hybrid DFT (HSE06) run on monoclinic NiNaO2 (space group P2/c), fixed NaMnO2 cell finished: largest single-site spin moment (m_max) = 0.934 μB; vs measured: unstrained NiNaO2 (monoclinic Jahn-Teller distorted layered structure, C2/m): ordered moment 1 μB (powder, for Ni, neutron diffraction)
DFT (r2SCAN) run on orthorhombic Ga3Co4V (space group Cmcm), at a pressure of 2.5 GPa finished: theoretical Eg = 0.00 eV
DFT-PBEsol run on body-centered tetragonal In finished: atomic volume = 25.6 Å³/atom; vs measured: volume 25.49 Å³/atom (diffraction)
DFT (LDA) run on L10 PtCo, biaxially strained by -1.5% in the (001) plane finished: net magnetization = 1.02 μB/atom; vs measured: unstrained PtCo (P4/mmm): net moment 1.2 μB/atom